{"compound": "La3AlTe6", "space_group": "Cmc2_1", "method": "HSE06+D3", "net moment [μB/atom]": 0.00}
{"compound": "Zr3GaC", "space_group": "Pm-3m", "method": "r2SCAN", "volume [Å³/atom]": 18.2}
{"compound": "La3MgO", "space_group": "Pm-3m", "method": "Meep, on r²SCAN", "contrast of the mask's dense lines [%]": 95.4, "mask's difference in best focus between two pitches [nm]": 12.1}
{"compound": "Ba4Ti3O10", "space_group": "Fmm2", "method": "r2SCAN", "volume [Å³/atom]": 14.0}
{"compound": "LaGeH (130) surface", "space_group": "Cmcm", "method": "r2SCAN", "work function [eV]": 3.11}
{"compound": "Cu2CdO4", "space_group": "I41/a", "system": "(211) surface", "method": "r2SCAN", "surface energy [J/m2]": 1.31}
{"compound": "Zr5BSb3", "space_group": "P63/mcm", "method": "r2SCAN", "resistivity times mean free path [10⁻¹⁶ Ω m²]": 33.7, "resistivity times mean free path, along the best axis [10⁻¹⁶ Ω m²]": 25.4, "resistivity times mean free path, along the worst axis [10⁻¹⁶ Ω m²]": 40.3, "spin polarisation of the current, negative for the minority spin [%]": 0.00}
{"compound": "TaSbO4", "space_group": "Pnna", "method": "HSE06+D3", "energy of formation [eV/atom]": -2.27}
{"compound": "CaCo2O4 (201) surface", "space_group": "Pmmn", "system": "NSP calculation", "method": "r²SCAN+U", "surface energy [J/m2]": 1.64}
{"compound": "YAlTeO6", "space_group": "P312", "system": "temperature: 300", "method": "Boltzmann equation in r²SCAN", "mean lattice thermal conductivity in r2SCAN at 300 K [W/(m K)]": 13.01, "lattice thermal conductivity in its worst direction at 300 K by the Boltzmann equation in r2SCAN [W/(m K)]": 10.94, "ratio of the best direction's lattice thermal conductivity to the worst's at 300 K by the Boltzmann equation in r2SCAN": 1.28, "mean width of the phonons, as a share of their frequency, at 300 K by the Boltzmann equation in r2SCAN [%]": 0.89, "share of the lattice thermal conductivity that is tunnelling between modes at 300 K by the Boltzmann equation in r2SCAN [%]": 1.30}
{"compound": "Tb2Mg3Ni2", "space_group": "Cmmm", "system": "(101) surface, no spin", "method": "r2SCAN", "work function [eV]": 3.56}
{"compound": "WCo3 (11-24) surface", "space_group": "P-6m2", "method": "r2SCAN", "work function [eV]": 4.48}
{"compound": "MgV4W5", "space_group": "P4/mmm", "method": "r2SCAN", "bulk modulus [GPa]": 195}
{"compound": "LaNb7O12", "space_group": "P2_1/c", "method": "r²SCAN+rVV10", "net moment [μB/atom]": 0.00}
{"compound": "YRuCu", "space_group": "Imma", "method": "r2SCAN", "volume [Å³/atom]": 17.0}
{"compound": "La2Ni4ZnSi3", "space_group": "P-4m2", "method": "linear response in r²SCAN", "electron-phonon coupling λ": 0.45}
{"compound": "chalcopyrite MgSiP2", "experimental value": "electronic permittivity 7.423 (single crystal, in the basal plane, ellipsometry)", "method": "HSEsol", "electronic permittivity": 7.59, "lowest optical vibration at Γ [cm⁻¹]": 127, "highest vibration at Γ, with the longitudinal shift [cm⁻¹]": 539}
{"compound": "K2In2Te3", "space_group": "C2/m", "method": "r²SCAN+rVV10", "density [g/cm³]": 4.40, "energy above competing phases [meV/atom]": -21, "cohesive energy [eV/atom]": 2.97}
{"compound": "Ti2V4O9", "space_group": "P-3c1", "method": "r²SCAN+U, with HSE06's ε∞", "static permittivity": 22.5}
{"compound": "huntite-type CeSc3(BO3)4", "method": "r2SCAN", "energy of formation [eV/atom]": -3.28}
{"compound": "Cu2CdGeSe2S2", "space_group": "C2", "method": "strained cells' levels (r²SCAN, without spin-orbit coupling)", "electrons' deformation potential [eV]": 5.8}
{"compound": "KGaSb4", "space_group": "Pnma", "method": "HSE06", "computed band gap [eV]": 0.82}
{"compound": "GeF4", "space_group": "I-43m", "method": "HSE06 with spin-orbit coupling", "computed band gap [eV]": 7.93}
{"compound": "CrNi9Ge2", "space_group": "P4/mmm", "method": "r2SCAN", "remark": "the magnetic order is undecided", "largest atomic moment [μB]": 2.29, "magnetisation [T]": 0.17, "size of the spin polarisation at Fermi level [%]": 46, "lead of parallel spins over the best other order [meV per magnetic atom]": 3}
{"compound": "Sr3LaMnCrO8", "space_group": "Amm2", "method": "HSE06", "highest vibration at Γ, without the longitudinal shift, in HSE06 [cm⁻¹]": 806, "strength of the strongest infrared line in HSE06 [km/mol per formula unit]": 2898, "strength per volume of all the infrared lines in HSE06 [km/mol per Å³]": 76.93, "share of the strongest infrared line in the strength of all, in HSE06 [%]": 21, "frequency of the strongest infrared line in HSE06 [cm⁻¹]": 370}
{"compound": "Y12Ni6In (411) surface", "space_group": "Im-3", "method": "r2SCAN", "work function [eV]": 3.01}
{"compound": "Cu2MgGeTe4", "space_group": "I-42m", "system": "temperature: 600, carriers: holes, doping: 19", "method": "r2SCAN", "mobility of holes at 600 K by AMSET along the second-best axis [cm²/(V s)]": 116, "share of polar phonons in the pure crystal's scattering of holes at 600 K [%]": 85, "rate at which polar phonons scatter holes in the pure crystal at 600 K [per ps]": 23.1, "mobility with 10¹⁹ holes per cm³ at 600 K by AMSET [cm²/(V s)]": 86, "conductivity with 10¹⁹ holes per cm³ at 600 K by AMSET [S/cm]": 171, "peak power factor with holes at 600 K by AMSET along the best axis [μW/(cm K²)]": 31.0}
{"compound": "Pd3Bi2S2", "space_group": "I2_13", "method": "r²SCAN+rVV10", "plasma frequency along a [eV]": 3.45, "plasma frequency along b [eV]": 3.45, "plasma frequency along c [eV]": 3.45, "highest plasma frequency of any direction [eV]": 3.45}
{"compound": "SrIr4Ge2", "space_group": "P4_2/mnm", "system": "element: Ge", "method": "PBEsol, harmonic", "root-mean-square displacement of Ge along one axis at 298 K by PBEsol [Å]": 0.0657}
{"compound": "Bi3Se2", "space_group": "R-3m", "method": "r²SCAN+rVV10, with independent particles", "film's extinction coefficient k at 248 nm": 2.38, "film's refractive index n at 248 nm": 0.77}
{"compound": "LaPtBr", "space_group": "P213", "method": "r2SCAN", "energy of formation [eV/atom]": -1.34}
{"compound": "Pd4Pt4Sn", "space_group": "I4/mmm", "method": "r²SCAN+rVV10, from the Fermi surface", "mean plasma frequency [eV]": 5.50}